1. SiC [Imm2]: PBEsol volume per atom 10.8 Å³/atom; vs measured: SiC (R3m): volume 10.34 Å³/atom (diffraction)
2. delafossite AlAgO₂ [R3̄m, #166]: CHGNet 0.3.0 (machine-learned potential) volume per atom 11.4 Å³/atom; vs measured: AlAgO2 (P63/mmc): volume 11.09 Å³/atom (diffraction)
3. Ta4ZnGeC2 [P-6m2]: PBEsol volume per atom 14.0 Å³/atom
4. ThSi2-type BaGe₂: PET-MAD-S 1.6 (machine-learned potential) volume per atom 28.0 Å³/atom; vs measured: volume 27.76 Å³/atom (diffraction)
5. AlGa₂P₃ [I4̄m2, #119], biaxially strained by +3% in the (001) plane: r2SCAN volume per atom 21.0 Å³/atom
6. In₆ZrSc [P4/mmm, #123]: LDA volume per atom 21.2 Å³/atom
7. Mo₂Ti₂C₃N [Cmmm, #65]: BEEF-vdW volume per atom 10.3 Å³/atom
8. LaAg₂As₂ [P3̄m1, #164]: HSE12 volume per atom 23.4 Å³/atom
9. CuAl2AsSe2 [I-4m2]: r2SCAN volume per atom 22.0 Å³/atom
10. ZnSr₂BaSi₂O₈ [P3̄m1, #164]: CAM-B3LYP volume per atom 13.3 Å³/atom
11. FeV₅ [Cmmm, #65]: SCAN+rVV10 volume per atom 12.3 Å³/atom
12. In3SbS2 [Immm], at 0.5 GPa: SevenNet-0 (machine-learned potential) (remark: doubtful: it relaxed to a cell whose proportions differ from the given one's by over 8%) volume per atom 25.3 Å³/atom
13. AuAgN₄Te₂ [P1̄, #2]: HSE06+D3(BJ) volume per atom 25.7 Å³/atom
14. Ti3WPt2 [P4/mmm]: PBEsol volume per atom 15.4 Å³/atom
15. YTaSb [P4/nmm]: HSE06 volume per atom 23.0 Å³/atom
16. YLa₂Sc [P4/mmm, #123]: PET-OMAD-S (machine-learned potential) (remark: doubtful: it relaxed to a cell whose proportions differ from the given one's by over 8%) volume per atom 30.6 Å³/atom
17. SnCdBa [Imm2, #44]: r2SCAN volume per atom 32.1 Å³/atom
18. SnBaK₂I₆ [R3, #146]: AM05 volume per atom 49.2 Å³/atom
19. elpasolite Cs2LiLaCl6 [Fm-3m]: HSE06 volume per atom 31.4 Å³/atom
20. HfMoB4 [P6/mmm]: r2SCAN volume per atom 9.3 Å³/atom
21. Rb2KTcO4 [I-4], at 10 GPa: optB88-vdW volume per atom 16.4 Å³/atom
22. AlLuCO [R3̄m, #166]: SevenNet-l3i5+D3(BJ) (machine-learned potential) volume per atom 12.5 Å³/atom
23. Y2S3 [P-3m1]: SevenNet-0 (machine-learned potential) volume per atom 23.5 Å³/atom; vs measured: Y2S3 (P21/m): volume 23.57 Å³/atom (293 K, diffraction)
24. face-centered cubic Au, +1% uniaxial strain parallel to [110]: vdW-DF3-opt2 volume per atom 17.5 Å³/atom; vs measured: unstrained Au (Fm-3m): volume 16.96 Å³/atom (diffraction)
25. Sn₂Ni₂ScLa [P3̄m1, #164], pressurized to 1 GPa: HISS volume per atom 20.5 Å³/atom
26. SnLa₂MgO₆ [R3̄, #148]: HSE06 volume per atom 12.8 Å³/atom
27. NiGeO₃ [R3c, #161]: PBEsol (remark: not the ground state) volume per atom 9.4 Å³/atom
28. AuNiTi₂ [P4mm, #99], biaxially strained by +2.4% in the (100) plane: HSE06 volume per atom 15.3 Å³/atom
29. Ge₂ZrTiO₈ [Cmm2, #35]: MS-PBEl volume per atom 10.7 Å³/atom
30. Ge₄SSeTe₂ [R3m, #160]: PBEsol (remark: doubtful: it relaxed to a cell whose proportions differ from the given one's by over 8%) volume per atom 22.9 Å³/atom
31. LiMgLaPd2 [I-4m2]: OFR2 volume per atom 19.9 Å³/atom
32. LuSbS₄ [C2/c, #15]: SevenNet-0 (machine-learned potential) volume per atom 22.5 Å³/atom